Calculated properties

We ran DD-RSH-CAM on SrHgC2O6 (R-3) and found that its calculated band gap is 5.75 eV.

We ran r2SCAN+rVV10 on HfTa3CN3 (Pm-3m, No. 221) (on the lattice of HfZr3CN3) and found that its calculated band gap is 0.00 eV.

When Zn3AgCu2 (P4/mmm, No. 123) is calculated with HSE06 (remark: doubtful: it relaxed to a cell whose proportions differ from the given one's by over 8%), the calculated band gap is 0.00 eV.

We ran HISS on CaGaN (P4/nmm, No. 129) and found that its calculated band gap is 0.00 eV.

When Rh4GaAlSn2 (Pmmm, No. 47) (on the lattice of Co4GaAlSn2) is calculated with r²SCAN, the calculated band gap is 0.00 eV.

When orthorhombic LaScO3 (Pnma) is calculated with DD-RSH-CAM, the calculated band gap is 7.36 eV. Experimentally, it has a band gap of 6.0 eV (onset of optical conductivity).

When Cs2RbTlCl4 (I4/mmm, No. 139) (+2% uniaxial strain along [001], other dimensions held) is calculated with r2SCAN+D3(BJ)-ATM, the calculated band gap is 4.40 eV.

When MgZn4S3Te2 (Imm2, No. 44) (-2% uniaxial strain along [100]) is calculated with rev-vdW-DF2, the calculated band gap is 0.70 eV.

When Mg2Sn2Se3Te (Cm, No. 8) (-2% biaxial strain in the (100) plane) is calculated with PBEsol, the calculated band gap is 0.22 eV.

When YScIn2N4 (P4mm, No. 99) (-3% uniaxial strain along [001], other dimensions held) is calculated with HSE06, the calculated band gap is 1.46 eV.

We ran DD-PBE0 on ordered Mg0.5Cd0.5S (R3m, No. 160) (+1.5% biaxial strain in the (0001) plane, other dimensions held) and found that its calculated band gap is 3.18 eV.

When BaMgIn3 (I-4m2, No. 119) (+1% biaxial strain in the (001) plane) is calculated with M06-SX, the calculated band gap is 0.00 eV.

When Ga3AlBP5 (R3m, No. 160) (-0.75% uniaxial strain along [11-20]) is calculated with r²SCAN, the calculated band gap is 1.01 eV.

We ran HSE06 on Ca3Al4Zn2 (P-62m) (on the lattice of Ca3Al4Sn2) and found that its calculated band gap is 0.00 eV.

We ran HISS on Ba2Ni3Ga (Pmm2, No. 25) and found that its calculated band gap is 0.00 eV.

When Ba4Hf3SnO12 (P4/mmm, No. 123) is calculated with M06-2X, the calculated band gap is 8.33 eV.

When HgIn4P4S (R3m, No. 160) is calculated with HSE06, the calculated band gap is 1.16 eV.

When antiperovskite La3CSn is calculated with PBEsol, the calculated band gap is 0.00 eV.

We ran HSE06 on Nb2WCN2 (Amm2, No. 38) (+1.5% shear strain between [010] and [001]) and found that its calculated band gap is 0.00 eV.

When Ni8Sn (I4/mmm, No. 139) (-1.5% biaxial strain in the (001) plane) is calculated with HSE03, the calculated band gap is 0.00 eV.

We ran HSE06+D3 on AgAuN4Te2 (P-1, No. 2) (+1.5% uniaxial strain along [010]) and found that its calculated band gap is 0.69 eV.

When SiO2 (P6322, No. 182) (+3.38% shear strain between [11-20] and [1-100]) is calculated with TPSSh, the calculated band gap is 6.82 eV. In the lab, unstrained SiO2 (phase not stated) shows a band gap of 9.0 eV (indirect).

When Ba2CdF6 (P-3m1, No. 164) is calculated with HSE06, the calculated band gap is 7.11 eV.

We ran r2SCANh on RbLaIn2Cl6 (R3, No. 146) (-0.8% biaxial strain in the (10-10) plane) and found that its calculated band gap is 4.47 eV.

We ran PBEsol on AlIn3P3Sb (Pm, No. 6) (+1.2% uniaxial strain along [100]) (remark: doubtful: the gap is so narrow that the bands may be crossed or inverted) and found that its calculated band gap is 0.11 eV.

We ran r2SCAN+D3(BJ)-ATM on ScIr2AuB2 (Cmmm) and found that its calculated band gap is 0.00 eV.

We ran PBE0+SOC on In3GaAl2P6 (P-4m2) and found that its calculated band gap is 2.87 eV.

When CsCdInBr2Cl4 (C2) is calculated with HSE06, the calculated band gap is 4.54 eV.

We ran HSE06 on BiAlO3 (Cm, No. 8) and found that its calculated band gap is 3.31 eV.

We ran HSE06 on HfSH2 (I4mm, No. 107) and found that its calculated band gap is 1.18 eV.

We ran r2SCAN+rVV10 on Ti3ZnB4 (Pmmm) and found that its calculated band gap is 0.00 eV.

When CsCO3 (R-3c, No. 167) is calculated with mTASK, the calculated band gap is 0.00 eV.